Formula; Space group; System; Method; Remark; Result; experimental value
tetragonal CaYAsS; P4/mmm, No. 123; (110) slab, 8.5 Å film; PBEsol; -; ionization energy 3.95 eV; -
cubic InN; F-43m, No. 216; -; PBE; -; bulk modulus 121 GPa; InN (wurtzite, P63mc): bulk modulus = 125.5 GPa (fitted with unusually high pressure derivative 12.7, angle-dispersive X-ray diffraction)
monoclinic Te2Se; C2, No. 5; -; PBEsol; -; volume 28.7 Å³/atom; -
rhombohedral TaNbCN; R3m, No. 160; neutral Ta_Nb center, 28-atom cell; PBEsol; -; density of states within about 0.4 eV of the Fermi level 0.297 states/eV per atom; -
orthorhombic ZnGaAlO4; Imma, No. 74; -; PBE+D3(BJ); -; "calculated widest gap near the Fermi level 3.257 eV; calculated gap between filled and empty levels 3.257 eV"; -
TiMoSe4; Pmma; sheet, 1 layer; PBE+D3(BJ); -; cleavage energy 0.56 J/m2; -
zinc-blende BeSe; -; neutral V_Se center, 32-atom cell, Be-rich; r2SCAN; doubtful; formation energy 3.37 eV; -
gamma-Ca3P2O8; -; -; PBE; -; volume 11.8 Å³/atom; volume = 11.42 Å³/atom (diffraction)
monoclinic Hf3W3C5; Cm, No. 8; -; PBEsol; -; formation energy -0.54 eV/atom; -
Ga2AlAs3; P3m1; -; HSE06@PBE; -; "calculated widest gap near the Fermi level 1.268 eV; calculated gap between filled and empty levels 1.268 eV"; -
HfTiN; Cmmm; -; r2SCAN; -; density of states within about 0.4 eV of the Fermi level 0.436 states/eV per atom; -
TaSnS4; -; Bi substituting for Ta in a sheet, 1 in 6; PBEsol; doubtful; substitution energy 2.05 eV; -
trigonal AlGa2N3; P-3m1, No. 164; -; WC; -; calculated band gap 1.30 eV; AlGa2N3 (alloy, P63mc): band gap = 4.09 eV (film, photoluminescence peak)
hexagonal SrLiSn; P63/mmc, No. 194; In_Sn center, 25% In; vdW-DF2; -; density of states within about 0.4 eV of the Fermi level 0.391 states/eV per atom; -
hexagonal ScRuP; P-62m, No. 189; -; PBE; -; density of states within about 0.4 eV of the Fermi level 0.381 states/eV per atom; -
Li4Mg4As3P; P-43m; -; MACE-MPA-0 (machine-learned potential); -; formation energy -0.74 eV/atom; -
MnCoSn2; Fm-3m; (110) surface, 4.4 Å film; PBEsol; not the ground state; "density of states within about 0.2 eV of the Fermi level 0.884 states/eV per atom; spin polarisation near the Fermi level -33.79 %; largest spin moment on one atom 3.452 μB"; -
ZrSi2; Cmcm; (001) surface, 9.1 Å film; LDA; doubtful: it includes the strain energy of another functional's geometry; surface energy 1.82 J/m2; -
tetragonal YSc2InN4; I-4m2, No. 119; Zr_Sc center (site 1 of 2), 1 in 8; PW91; -; "calculated widest gap near the Fermi level 0.753 eV; calculated gap between filled and empty levels 0.000 eV"; -
cubic CaF2; Fm-3m, No. 225; -; PBE; -; volume 14.0 Å³/atom; volume = 13.59 Å³/atom (diffraction)
cubic Ru4Al3Ge; Im-3m, No. 229; -; PBEsol; doubtful: it includes the strain energy of another functional's geometry; energy of mixing from RuGe and RuAl in the Pm-3m structure -39.01 meV/atom; -
rhombohedral Li4AgCuSb2; R3m, No. 160; (11-20) slab, 11.5 Å film; PBEsol; doubtful: the gap is so narrow that the bands may be crossed or inverted; calculated band gap 0.13 eV; -
orthorhombic ZnSnPAs; Pmm2, No. 25; Cu_Zn center, 1 in 8; PBE; -; substitution energy 0.76 eV; -
Ag; Fm-3m; (001) surface, 4.0 Å film; r2SCAN; doubtful: it includes the strain energy of another functional's geometry; surface energy 1.01 J/m2; Ag (Fm-3m): mean surface energy = 1.14 J/m²